First-principles data

With PBEsol, we obtain for Ca3 Ce3 Sn2 [Pmmm, No. 47] a net magnetic moment of 0.44 μB/atom.
Calculations on Cd1 Cu1 Eu1 Pd1 [F-43m, No. 216] with PBEsol yield a net magnetic moment of 1.71 μB/atom.
With PBE, we obtain for Mn6Pt5Cu [Pmmm] a net magnetic moment of 2.12 μB/atom.
Calculations on Fe1 Mn5 Sn2 [Amm2, No. 38] (+1% uniaxial strain along [010]) with PBEsol yield a net magnetic moment of 1.21 μB/atom.
Calculations on Ni1 O6 Pb2 W1 [Fm-3m, No. 225] (+1% uniaxial strain along [001]) with HSE06 yield a net magnetic moment of 0.20 μB/atom.
Calculations on Ag1 Mn1 Ni1 O4 [Imma, No. 74] with PBE+U yield a net magnetic moment of 0.57 μB/atom.
With optB88-vdW, we obtain for Mo1 Te4 V1 [P-6m2, No. 187] a net magnetic moment of 0.16 μB/atom.
With PBE, we obtain for Au2 Fe1 Ni1 [P4/mmm, No. 123] a net magnetic moment of 0.81 μB/atom.
With PBEsol, we obtain for Cr1 N2 Nb1 [P4/mmm, No. 123] (+3% uniaxial strain along [100], other dimensions held) a net magnetic moment of 0.61 μB/atom.
With PBEsol, we obtain for Fe1 Ga2 La1 O6 [I-42m, No. 121] a net magnetic moment of 0.50 μB/atom.
Calculations on SbVAs2Br2 [P-6m2] with PBE+D3(BJ) yield a net magnetic moment of 0.14 μB/atom.
With PBE, we obtain for antiperovskite Mn3InC a net magnetic moment of 1.20 μB/atom.
As measured, B2 Mn1 (AlB2 type, P6/mmm) at ambient pressure has a saturation moment per atom of 0.0633 μB. Calculations on B2 Mn1 [P6/mmm, No. 191] (at 20 GPa) with LDA yield a net magnetic moment of 0.00 μB/atom.
Experiment gives Ni1 Pt1 (disordered, Fm-3m) a saturation moment per atom of 0.25 μB (disordered, vibrating sample magnetometer). Calculations on Ni1 Pt1 [R-3m, No. 166] with PBEsol yield a net magnetic moment of 0.53 μB/atom.
With r2SCAN, we obtain for Hf2VSnSe8 [P-3m1] a net magnetic moment of 0.09 μB/atom.
With PBE0, we obtain for Au1 Cr1 O2 [R-3m, No. 166] (at 10 GPa) a net magnetic moment of 0.75 μB/atom.
With TPSS, we obtain for Mn3PtAs [P-4m2] a net magnetic moment of 0.00 μB/atom.
With r2SCAN, we obtain for Ag1 Mn1 O6 V2 [Cmcm, No. 63] a net magnetic moment of 0.60 μB/atom.
With PBEsol, we obtain for Fe1 Nb1 O6 Pb2 [P4/mmm, No. 123] (+0.8% uniaxial strain along [001]) a net magnetic moment of 0.35 μB/atom.
With HSE06, we obtain for Ca3 Mn2 O8 [R-3m, No. 166] a net magnetic moment of 0.31 μB/atom.
With PBEsol, we obtain for Al1 C2 Cr4 Sn1 [P-6m2, No. 187] (-1.2% biaxial strain in the (0001) plane) a net magnetic moment of 0.09 μB/atom.
Calculations on Ce1 Ga2 Ir2 [I4/mmm, No. 139] with revPBE yield a net magnetic moment of 0.15 μB/atom.
Calculations on Co2 Fe2 Pd1 [R3m, No. 160] with AM05 yield a net magnetic moment of 1.83 μB/atom.
In the lab, Ge2 La1 Mn2 (I4/mmm) shows a saturation moment per atom of 0.624 μB (single crystal, 10 K, SQUID magnetometry). With PBEsol, we obtain for Ge2 La1 Mn2 [I4/mmm, No. 139] a net magnetic moment of 0.81 μB/atom.